We ran r2SCAN+rVV10 on TaPd2Se3 [P21/m] and found that its plasma energy ħω_p is 1.86 eV, its square root of the mean-square Fermi velocity is 2.66 ×10⁵ m/s, its ρλ is 41.5 ×10⁻¹⁶ Ω m², its smallest principal plasma frequency is 0.98 eV, its max. plasma freq. is 2.68 eV and its resistivity scaling figure of merit ρλ for the best axis is 21.9 ×10⁻¹⁶ Ω m².
When GaCr(BO3)2 [R-3] is calculated with HSE06, the theoretical band gap is 5.1 eV.
When weberite Na2CuInF7 is calculated with r2SCAN+U, the net magnetic moment μ is 0.0 μ_B/atom.
When LaPd2Cu3 [Cmmm] is calculated with r2SCAN, the La 5d partial density of states at the Fermi level per eV per La atom is 0.60, the La 4f partial density of states at the Fermi level per eV per La atom is 0.060, the Pd 4d partial density of states at the Fermi level per eV per Pd atom is 0.13 and the Cu 3d partial density of states at the Fermi level per eV per Cu atom is 0.076.
When I-AuBr is calculated with r2SCAN+rVV10, the theoretical smallest valence-to-conduction band separation at the same k-point is 2.02 eV and the theoretical band gap with SOC is 1.69 eV.
We ran r2SCAN+rVV10 shifted to the HSE06 gap on Rb3Ce2ScTe6 [No. 12] and found that its long-wavelength refractive index is 2.29, its optical dielectric constant is 5.23, its 589 nm refractive index is 2.43, its optical birefringence (λ → ∞) is 0.136, its Δn(589 nm) is 0.184 and its photon energy at which the direct absorption coefficient reaches 1 μm⁻¹ is 2.63 eV.
We ran r2SCAN+rVV10 on K2USn2S6 [No. 12] and found that its m_h* along b is 0.85 mₑ, its hole effective mass along a is 0.95 mₑ and its hole effective mass m_h* normal to the (001) plane is 42 mₑ.
We ran r2SCAN on Y2Sc3Se6 [No. 12] and found that its plasma energy ħω_p is 3.85 eV, its square root of the mean-square Fermi velocity is 5.27 ×10⁵ m/s, its ρλ is 18.3 ×10⁻¹⁶ Ω m², its smallest principal plasma frequency is 3.56 eV, its max. plasma freq. is 4.11 eV and its resistivity scaling figure of merit ρλ for the best axis is 16.0 ×10⁻¹⁶ Ω m².
We ran r2SCAN on KAu4In6 [No. 187] and found that its mean K Bader volume is 20.3 Å^3, its mean Au Bader volume is 26.6 Å^3 and its mean In Bader volume is 21.6 Å^3.
When Ta3Ag [Cmmm] is calculated with r2SCAN, the product of resistivity and electron mean free path along the least favourable axis is 17.6 ×10⁻¹⁶ Ω m².
We ran HSE06 on CrOCl [No. 59] and found that its magnitude of the largest Cr magnetic moment within atomic spheres is 2.48 Bohr magnetons.
We ran r2SCAN on La2CrGa6 [No. 225] and found that its absolute value of the nuclear quadrupole coupling constant of chromium is 1.93 MHz, its highest ν_NQR(Cr) is 0.964 MHz, its V_zz at the Ga nucleus is -1.67 ×10²¹ V/m², its gallium electric field gradient (EFG) asymmetry parameter is 0.03, its absolute value of the nuclear quadrupole coupling constant of gallium is 6.89 MHz and its highest ν_NQR(Ga) is 3.44 MHz.
When YRuZn4 [F-43m] is calculated with r2SCAN (remark: metallic, and in good metals electrons carry most of the heat), the Pugh's ratio B/G is 1.90, the P-wave velocity V_P is 5.05 km/s, the v_t is 2.81 km/s, the Debye-averaged speed of sound is 3.13 km/s, the Debye characteristic temperature is 374 K and the minimum phonon thermal conductivity is 0.96 W/(m K).
We ran r2SCAN+rVV10 on C2H18F6N8O2Si [P-1] and found that its E_f is -1.0 eV/atom.
When Sb4O6I [No. 12] is calculated with HSE06, the theoretical band gap is 0.0 eV.
Measurements on GaPO4 (P3121) find a band gap of 7.1 eV. When GaPO4 [No. 4] is calculated with HSE06, the theoretical band gap is 6.7 eV.
We ran r2SCAN on BaMg4In8 [No. 139] and found that its unscreened Drude ħω_p is 5.87 eV, its smallest principal value of unscreened ħω_p is 5.81 eV, its position of the lowest plasmon resonance is 10.93 eV, its plasmonic quality factor −ε_1/ε_2 at 633 nm is 0.72, its α_s (opaque sample) is 22 % and its luminous transmittance of a 10 nm thick film is 15 %.
When CaPt3Sn2 [No. 191] is calculated with r2SCAN, the reflectance at 450 nm is 48 %, the reflectance at 550 nm is 51 %, the reflectance at 633 nm is 61 % and the reflectance at 650 nm is 60 %.
We ran r2SCAN+U on LiCeP4O12 [No. 15] and found that its on-site magnetic moment m_Ce is 0.95 Bohr magnetons.
When K2RuF5 [No. 12] is calculated with r2SCAN, the net magnetic moment μ is 0.0 μ_B/atom.
We ran r2SCAN+rVV10 on Cs3InPu2Br9 [C2/m] and found that its nearest-neighbour bond length d(Pu–Br) is 2.86 angstrom, its nearest-neighbour bond length d(In–Br) is 3.05 angstrom and its nearest-neighbour bond length d(Cs–Br) is 3.64 angstrom.
We ran r2SCAN on CrP4 [C2/m] and found that its occupation n_3d per Cr atom is 5.1, its occupied Cr 3d band center relative to the Fermi level is -2.63 eV, its occupation n_3p per P atom is 3.4 and its occupied P 3p band center relative to the Fermi level is -4.88 eV.
We ran r2SCAN+U+rVV10 on C2H7FeO8P [P21/c] and found that its mean Fe Bader volume is 9.7 Å^3, its mean H Bader volume is 2.1 Å^3, its mean C Bader volume is 6.2 Å^3, its mean P Bader volume is 3.5 Å^3 and its mean O Bader volume is 14.9 Å^3.
When HfTi2Nb2 [P21/m] is calculated with r2SCAN, the spectral width of the hyperbolic regime is 0.00 eV and the average interband contribution to Im(ε) in the 800–2500 nm range is 71.
We ran r2SCAN+rVV10 on Co2AsTe2 [No. 194] (remark: metallic, and in good metals electrons carry most of the heat) and found that its Pugh's ratio B/G is 1.95, its P-wave velocity V_P is 3.54 km/s, its v_t is 1.95 km/s, its Debye-averaged speed of sound is 2.18 km/s, its Debye characteristic temperature is 243 K and its minimum phonon thermal conductivity is 0.58 W/(m K).
We ran r2SCAN+rVV10 on Rb4KTl3Cl8 [R-3m] and found that its V/N is 33 A^3/atom.
When CsRbI2 [No. 123] is calculated with r2SCAN+rVV10, the energy offset between the first and second valence bands is 0.08 eV.
When NaBi6O4(AsO4)4 [P-1] is calculated with r2SCAN, the magnetic polarization J is 0.026 T and the spin polarization at E_F is -63 %.
We ran r2SCAN on LiZrRhGe [F-43m] and found that its V/N is 15 A^3/atom.
When Mn3CoPd12 [P4/mmm] is calculated with r2SCAN, the magnetic polarization J is 0.89 T and the spin polarization at E_F is -50 %.
When Rb2PtSb2 [No. 63] is calculated with r2SCAN+rVV10 shifted to the HSE06 gap, the refractive index for 589 nm light polarised parallel to the a-axis is 2.79, the real part of the refractive index for E ∥ b at 589 nm is 3.68 and the refractive index at 589 nm for light polarized along c is 4.05.
When Zr3TiMn8 [No. 156] is calculated with r2SCAN (remark: metallic, and in good metals electrons carry most of the heat), the Pugh's ratio B/G is 1.04, the P-wave velocity V_P is 5.41 km/s, the v_t is 3.52 km/s, the Debye-averaged speed of sound is 3.86 km/s, the Debye characteristic temperature is 455 K and the minimum phonon thermal conductivity is 1.1 W/(m K).